Within GW (G₀W₀@PBEsol), ordered Sn<sub>0.5</sub>Si<sub>0.5</sub>O<sub>2</sub> (space group Cmmm) ((001) plane strained biaxially by -3%) is found to have a calculated E<sub>g</sub>^dir of 4.768 eV. Within r2SCAN+rVV10, ordered MoS<sub>0.25</sub>Se<sub>1.75</sub> (space group Pm) ([100] axis strained uniaxially by +2.4%) is found to have a calculated E<sub>g</sub>^dir of 1.217 eV. Cs2TaNbO6 (space group Pmm2) was studied in WC, where its calculated E<sub>g</sub>^dir equals 2.668 eV. GaAl<sub>2</sub>B<sub>3</sub>N<sub>6</sub> (space group Cm) ([100] axis strained uniaxially by +3%) was studied in PBE, where its calculated E<sub>g</sub>^dir equals 3.842 eV. Within HSE06, HfZrTiO<sub>6</sub> (space group Imm2) is found to have a calculated E<sub>g</sub>^dir of 3.258 eV. Within GW (G₀W₀@PBE), ordered AlP<sub>0.75</sub>As<sub>0.25</sub> (space group Amm2) ((001) plane strained biaxially by +2%) is found to have a calculated E<sub>g</sub>^dir of 1.974 eV. ScTaO<sub>4</sub> (space group Pc) (at 3 GPa) was studied in PBE0, where its calculated E<sub>g</sub>^dir equals 5.474 eV. Within GLLB-SC, high quartz (SiO<sub>2</sub>) ((0001) plane strained biaxially by -1%) is found to have a calculated E<sub>g</sub>^dir of 9.722 eV. Measurements on unstrained SiO2 (P42/mnm) find an optical gap of 8.75 eV (single crystal, 290 K, optical absorption threshold). Within HSEsol, ScPbPBr2 (space group P-6m2) (at 3 GPa) is found to have a calculated E<sub>g</sub>^dir of 1.372 eV. ordered Sc<sub>0.5</sub>Al<sub>0.5</sub>N (space group P3m1) (at 5 GPa) was studied in TASK, where its calculated E<sub>g</sub>^dir equals 4.378 eV. Within HSE06@PBE, Hf<sub>2</sub>SnGeO<sub>8</sub> (space group Cmmm) (biaxially strained by +1% in the (001) plane, cell otherwise fixed) is found to have a calculated E<sub>g</sub>^dir of 3.677 eV. clausthalite (PbSe) ((001) plane strained biaxially by -2%) was studied in GW (G₀W₀@LDA), where its calculated E<sub>g</sub>^dir equals 0.276 eV. When unstrained PbSe (rocksalt, Fm-3m) is measured, the smallest direct gap is 0.29 eV (300 K, direct). HfZr3O8 (space group C2/m) was studied in AM05, where its calculated E<sub>g</sub>^dir equals 3.656 eV. ordered Ga<sub>0.5</sub>Al<sub>0.5</sub>N (space group Cm) (biaxially strained by +2.4% in the (001) plane, cell otherwise fixed) was studied in HSE06@PBE, where its calculated E<sub>g</sub>^dir equals 3.616 eV. epsilon-FeSi ([111] axis strained uniaxially by +1.6%) was studied in HSE03 (remark: doubtful: the step to a band edge, which was taken from another method's bands, may not hold here), where its calculated E<sub>g</sub>^dir equals 1.124 eV. When unstrained FeSi (cubic FeSi (B20), P213) is measured, the smallest direct gap is 0.07 eV (single crystal, 7 K, spectroscopic ellipsometry). Al<sub>4</sub>B<sub>4</sub>P<sub>5</sub>As<sub>3</sub> (space group P3m1) was studied in HSE06, where its calculated E<sub>g</sub>^dir equals 0.551 eV. Within r2SCAN, Ga2AlAs3 (space group Imm2) (-1.5% biaxial strain in the (001) plane) is found to have a calculated E<sub>g</sub>^dir of 1.545 eV. Ba3ZrSn2O9 (space group P-3m1) was studied in PBE, where its calculated E<sub>g</sub>^dir equals 2.710 eV. Within HSE06@PBE, Tl6SiGeF14 (space group Cmmm) is found to have a calculated E<sub>g</sub>^dir of 4.665 eV. α-NaOH was studied in GW (G₀W₀@PBE), where its calculated E<sub>g</sub>^dir equals 6.015 eV. Within GW (G₀W₀@PBEsol), ScGe<sub>2</sub>SbS<sub>5</sub> (space group P3m1) is found to have a calculated E<sub>g</sub>^dir of 1.019 eV. Within HSE06@PBE, In2AlN3 (space group P-3m1) is found to have a calculated E<sub>g</sub>^dir of 1.897 eV. cubic perovskite CsSnBr<sub>3</sub> (biaxially strained by +2.4% in the (111) plane, cell otherwise fixed) was studied in LDA, where its calculated E<sub>g</sub>^dir equals 0.547 eV. MgZnSi<sub>2</sub>O<sub>6</sub> (space group R3) was studied in HSE06, where its calculated E<sub>g</sub>^dir equals 6.805 eV. Within PBEsol+D3(BJ), CdZn<sub>5</sub>S<sub>4</sub>Se<sub>2</sub> (space group P3m1) is found to have a calculated E<sub>g</sub>^dir of 1.159 eV. Within TPSS, LaYO<sub>3</sub> (space group P3m1) is found to have a calculated E<sub>g</sub>^dir of 4.103 eV. TiSiO<sub>4</sub> (space group P2) ([010] axis strained uniaxially by -1.6%) was studied in HSE06, where its calculated E<sub>g</sub>^dir equals 5.822 eV. Within HSE06, ZnSiO<sub>3</sub> (space group Ibam) is found to have a calculated E<sub>g</sub>^dir of 5.521 eV. Within PBE0, ordered In<sub>0.5</sub>Ga<sub>0.5</sub>P (space group P3m1) ((0001) plane strained biaxially by -3%) is found to have a calculated E<sub>g</sub>^dir of 2.423 eV. Experiment gives unstrained In0.5Ga0.5P (alloy, F-43m) a band gap of 1.9 eV (298 K, direct, disordered, lattice-matched to GaAs, spectroscopic ellipsometry). Within LAK, GaInO<sub>3</sub> (space group R3c) (with the lattice vectors of ScInO<sub>3</sub>) is found to have a calculated E<sub>g</sub>^dir of 1.984 eV. In experiments on unstrained GaInO3 (β-Ga2O3 type, C2/m), the band gap is 3.3 eV (approximate). ordered Sn<sub>0.5</sub>Ge<sub>0.5</sub>O<sub>2</sub> (space group I-4m2) ([001] axis strained uniaxially by -1.2%) was studied in HSE06@PBE, where its calculated E<sub>g</sub>^dir equals 3.292 eV. SrZrO<sub>3</sub> (space group P4mm) (at 9 GPa) was studied in GLLB-SC, where its calculated E<sub>g</sub>^dir equals 6.729 eV.